Simulation summary

r2SCAN+U run on MnCr2O6 (P-1) finished: calculated E_g (direct) = 0.11 eV
HSE06 run on Cs3SnF5 (Cm, no. 8) finished: calculated E_g (direct) = 5.22 eV
HSE06 run on Ba2AsP5 (P1) finished: calculated E_g (direct) = 1.34 eV
r2SCAN+rVV10 run on Bi2VTe4 (R-3m, no. 166) finished: calculated E_g (direct) = 0.63 eV
HSE06 run on Ag5Cl7 (I4/mmm, no. 139) finished: calculated E_g (direct) = 0.43 eV, calculated density = 4.17 g/cm3, energy above the convex hull of competing phases = 60 meV atom⁻¹
HSE06 run on Cs3LuCl6 (R-3c) finished: calculated E_g (direct) = 6.49 eV, calculated density = 3.25 g/cm3, energy above the convex hull of competing phases = -19 meV atom⁻¹
HSE06 run on Ba2CoRhN2 (P-3m1, no. 164) finished: calculated E_g (direct) = 1.54 eV
HSE06 run on Hf4Nb2O13 (Ima2, no. 46) finished: calculated E_g (direct) = 3.64 eV, calculated density = 9.23 g/cm3, energy above the convex hull of competing phases = 62 meV atom⁻¹
HSE06 run on BaPdCl4 (I4/mcm, no. 140) finished: calculated E_g (direct) = 2.76 eV
HSE06 run on Lu2BeO4 (Fddd, no. 70) finished: calculated E_g (direct) = 5.09 eV
r²SCAN run on AsSeI (C2/m) finished: calculated E_g (direct) = 1.41 eV
r2SCAN+rVV10 run on cubic LiI, ISPIN = 1 finished: calculated E_g (direct) = 5.19 eV; vs expt.: LiI (rock salt, Fm-3m): band gap 6.1 eV (mostly low-temperature values)
r2SCAN+D4 run on As4Se3 (Pnma, no. 62) finished: calculated E_g (direct) = 1.74 eV
HSE06 run on BiSb3Te6 (R3m, no. 160) finished: calculated E_g (direct) = 0.59 eV; vs expt.: BiSb3Te6 (alloy, R-3m): band gap 0.17 eV (FTIR absorption edge)
HSE06 run on CuAlGeS4 (I-4, no. 82) finished: calculated E_g (direct) = 3.17 eV
HSE06 run on Rb2TiN2 (Ibam) finished: calculated E_g (direct) = 2.52 eV